First-principles data

IrPd (space group Pmmn), 2 + 2 superlattice / DFT (PBEsol) / mean nearest-neighbour (NN) distance of iridium for a coordination number of 12: 2.711 angstrom
PdNiSeTe (space group P3m1) / SevenNet-0 (machine-learned potential) / ΔH_f: -0.24 eV atom⁻¹
Cd2Sn2SSe2Te (space group Pmm2), 2 + 2 superlattice / DFT (r2SCAN) / volume per atom: 25.8 A^3/atom
GaTe (gallium monotelluride), isolated sheet, bilayer, 180° twist, Te on top of Ga / PBE+D3(BJ) / E_vac − E_CBM: 4.06 eV
trigonal TiNbCrN3 (space group P-3m1, #164) / PET-OMat-S (machine-learned potential) / volume per atom: 9.8 A^3/atom
SrCa (space group Pmmm), 3 + 3 superlattice / DFT (PBEsol) / crystal density: 2.310 g/cm³ / ⟨d_NN⟩: 3.922 angstrom / a: 4.119 angstrom / cell length b: 5.390 angstrom / c-axis length: 12.40 angstrom / mean nearest-neighbour (NN) distance of calcium for a coordination number of 12: 3.971 angstrom
trigonal CsKSn2P2 (space group P3m1, #156), 2/2 superlattice / LAK / ΔH_f: -0.42 eV atom⁻¹
hexagonal TiZrN2 (space group P-6m2, #187) / LDA (VWN) / electronic density of states near the Fermi level (within about 0.4 eV): 0.295 states/eV per atom
hexagonal TaNbN2 (space group P-6m2, #187) / SCAN (remark: doubtful: it includes the strain energy of another functional's geometry) / ΔH_f: -1.25 eV atom⁻¹
rock-salt PbSe (space group Fm-3m) / DFT (PBE) / volume per atom: 30.1 A^3/atom [expt.: volume 28.71 Å³/atom (diffraction)]
WS2 (tungsten(IV) sulfide), isolated sheet, bilayer, parallel stacking, S over S / PW91 / ionisation energy: 5.56 eV
trigonal HfZrNbN3 (space group P3m1, #156) / PET-OMat-S (machine-learned potential) / G_H: 120.6 GPa / Young's modulus E in the Hill approximation: 312.4 GPa / single-crystal elastic constant C11: 401.6 GPa / single-crystal elastic constant C12: 156.6 GPa / single-crystal elastic constant C13: 203.5 GPa / single-crystal elastic constant C33: 363.2 GPa
rhombohedral Pb3CdSe2S2 (space group R3m, #160), 2/2 superlattice / PET-OMat-S (machine-learned potential) / θ_D^el: 175.8 K
hexagonal WRe3 (space group P-6m2, #187) / PET-OMAD-S (machine-learned potential) / volume per atom: 14.9 A^3/atom
PdAuCu2Sn4 (space group P2/m), 1 + 1 superlattice / DFT (PBE) / mean nearest-neighbour (NN) distance of gold for a coordination number of 8: 2.829 angstrom / mean nearest-neighbour (NN) distance of palladium for a coordination number of 8: 2.783 angstrom
orthorhombic Pd2SiGe (space group Pmc2_1, #26), 3/3 superlattice / DFT (PBEsol) / crystal density: 8.561 g/cm³ / ⟨d_NN⟩: 2.457 angstrom / a: 10.47 angstrom / cell length b: 6.166 angstrom / c-axis length: 5.652 angstrom / mean nearest-neighbour (NN) distance of germanium for a coordination number of 8: 2.653 angstrom